Q: What does AMSET without the carriers' screening of phonons (r²SCAN's bands fitted to HSE06's, with spin-orbit coupling) give for CsYZnTe$_{3}$ (Cmcm)?
A: The electron mobility at 600 K (AMSET) is 10 cm²/Vs, the peak n-type thermoelectric power factor S²σ at 600 K from AMSET is 5.6 μW/(cm K²), the n-type Seebeck coefficient S (10¹⁹ cm⁻³, 600 K, AMSET) is -392 μV K⁻¹, the maximum figure of merit zT under electron doping at 600 K using an assumed lattice thermal conductivity is 0.28, the AMSET electron mobility along the second-best axis at 600 K is 4 cm²/Vs and the inverse electron lifetime due to polar phonons in the impurity-free crystal at 600 K is 316.5 per ps.

Q: What does DFT-r2SCAN give for Sc$_{4}$V$_{2}$O$_{9}$ (P$\bar{3}$c1) (remark: the magnetic order is undecided)?
A: The net magnetization is 0.27 Bohr magnetons per atom.

Task: estimate the DFT-r2SCAN result for Ni$_{3}$Pt$_{4}$Ga (I4/mmm).
Answer: volume per atom 13.4 Å^3/atom

Task: estimate the a learned potential, Reuss's bound at 300 K, on a structure that the potential relaxed and DFT didn't result for V3Ni7 (C2/m).
Answer: bulk modulus in the Reuss approximation at 300 K computed with a machine-learned force field 198.5 GPa

Task: estimate the r²SCAN, of the electrons alone, at long wavelengths result for barium metavanadate (BaV$_{2}$O$_{6}$) (C222).
Answer: linear birefringence 0.080 and RI 1.898

Task: estimate the PBE0 result for perovskite samarium scandate (remark: without LO-TO splitting).
Answer: highest Γ-point phonon frequency 674 1/cm
In the lab, it shows a highest zone-centre phonon of 665 cm⁻¹ (295 K, polarized Raman).

Task: estimate the DFT-PBEsol result for Sc$_{2}$Ni$_{12}$P$_{7}$ (P$\bar{6}$).
Answer: calculated density 6.91 g/cm³, energy above the lowest-energy combination of other phases -41 meV per atom and density of states at the Fermi level 0.58 per eV per atom

Q: What does DFT-r2SCAN give for ZrGeSi (Cmcm)?
A: The volume per atom is 17.5 Å^3/atom.